VMo2SiC4 (P3m1) by HSE06 (remark: doubtful: it includes the strain energy of another functional's geometry) → formation energy 0.27 eV/atom
KNa4CuO2Se (P4/mmm), uniaxial ε_[001] = +3%, ε⊥ = 0 by PBEsol → energy relative to the unstrained cell 4.579 meV/atom, uniaxial stress, positive in tension 2.230 GPa
Ti3Nb3Al2C4 (P3m1) by PBEsol (remark: without LO-TO splitting) → highest zone-center phonon frequency 670 cm-1
Nb2PdSi2 (Immm), uniaxially strained by -1.5% along [100] by PBEsol+DMFT → largest lasting moment of a d shell in the paramagnet 0.051 μB, largest instantaneous moment of a d shell 1.734 μB, mass enhancement of the quasiparticles 1.091
KCdSbBr6 (P312) by r²SCAN (remark: doubtful) → hole mass (harmonic mean over directions) 4.598 m_e
ordered Ta0.5Nb1.5Se (P4mm) by vdW-DF3-opt2 → volume 18.8 Å³/atom
V3Zn6AlGa2 (C2/m) by HSE06 → calculated band gap 0.00 eV
Ca3Ag2Si (P4/mmm) by r²SCAN → formation energy -0.32 eV/atom
AuAgF6 (R-3) by r²SCAN+rVV10 → calculated band gap 1.34 eV
GeSi5C5Sn (P3m1) by PBEsol → formation energy 0.19 eV/atom
SnPbCl2I2 (P-1) by rVV10 → lattice constant a 6.314 Å, lattice constant b 9.009 Å, lattice constant c 9.302 Å, density 5.065 g/cm³, mean distance to the nearest neighbour 2.937 Å
LaCoPoO6 (P312), under biaxial strain of +4.5% in the (0001) plane by PET-MAD-S 1.6 (machine-learned potential) → volume 14.2 Å³/atom
RhPdZnAl (P4mm), uniaxially strained by +3% along [110] by HSE06 → density of states within about 0.2 eV of the Fermi level 0.213 states/eV per atom, mean Fermi velocity 8.216 10⁵ m/s, energy relative to the unstrained cell 8.879 meV/atom, uniaxial stress, positive in tension 6.836 GPa
ordered Mg0.8Hg0.2Se0.2Te0.8 (Imm2) by PET-OMAD-S (machine-learned potential) → formation energy -0.72 eV/atom
RbCN (Pmmn), on the lattice of KCN by optB88-vdW → calculated smallest direct gap 5.128 eV
ordered In0.75Ga0.25P0.75As0.25 (Amm2), under biaxial strain of +2% in the (001) plane by r²SCAN (remark: without LO-TO splitting) → highest zone-center phonon frequency 327 cm-1
YRu2P2 (I4/mmm), +3.38% shear, axes [100] and [001] by r²SCAN → lowest optical phonon at the zone centre (negative if imaginary) 100.8 cm⁻¹
rock-salt MgSe (Fm-3m) by PBEsol+D4 → volume 19.8 Å³/atom
SrCd2Bi2 (C2/m), fixed SrZn2Bi2 cell by BEEF-vdW → density of states within about 0.2 eV of the Fermi level 0.037 states/eV per atom
K3HCl2 (P-3m1), -1.5% uniaxial strain along [11-20] by PBEsol → static dielectric constant 6.2
ordered YMo0.5W0.5O4 (C2) by r²SCAN → density 6.671 g/cm³, mean distance to the nearest neighbour 1.951 Å, lattice constant a 6.897 Å, lattice constant b 10.97 Å, lattice constant c 5.053 Å, β of the conventional cell 130.3 °
La3Si2N3O4 (I-4m2) by r²SCAN+D3(BJ)-ATM → hole mass (harmonic mean over directions) 1.063 m_e
SnS (I4/m) by HSE06 → calculated band gap 1.16 eV; vs experiment: SnS (orthorhombic (GeS-type, Pnma)): band gap = 1.16 eV (single crystal, 20 K, x-polarised optical absorption)
ZrS2 (Fd-3m) by LAK → volume 24.5 Å³/atom
Ru3As10P2 (P-1) by HSE06 → density 6.777 g/cm³, mean distance to the nearest neighbour 2.372 Å, lattice constant a 4.970 Å, lattice constant b 7.567 Å, lattice constant c 7.954 Å, mean distance from P to its 4 nearest neighbours 2.374 Å
Rb2CuAuC4 (Pmmm), pressurized to 1.5 GPa by GW (G₀W₀@HSE06) → calculated smallest direct gap 3.480 eV
Ta2Te (P4/nmm) by r²SCAN+D3(BJ) → formation energy -0.25 eV/atom
La2CdCuSi2 (P-6m2) by HSE06 → lowest optical phonon at the zone centre (negative if imaginary) 55.41 cm⁻¹
La3SnO (Pm-3m), biaxially strained by +1.6% in the (001) plane, cell otherwise fixed by SevenNet-0 (machine-learned potential) → energy relative to the unstrained cell 5.697 meV/atom, mean in-plane stress, positive in tension 2.091 GPa
CaGeBr4 (C2/m) by LDA (remark: without LO-TO splitting) → highest zone-center phonon frequency 239 cm-1
InAlTe3 (C2/m) by PET-MAD-S 1.6+D3(BJ) (machine-learned potential) → highest zone-centre vibration of the computed cell 341.9 cm⁻¹
ScAgSe2 (P3m1) by PET-OMat-S (machine-learned potential) → elastic constant C44 12.46 GPa, Poisson's ratio (Hill average) 0.365, longitudinal speed of sound in a polycrystal 3.909 km/s, transverse speed of sound in a polycrystal 1.802 km/s, elastic Debye temperature 208.8 K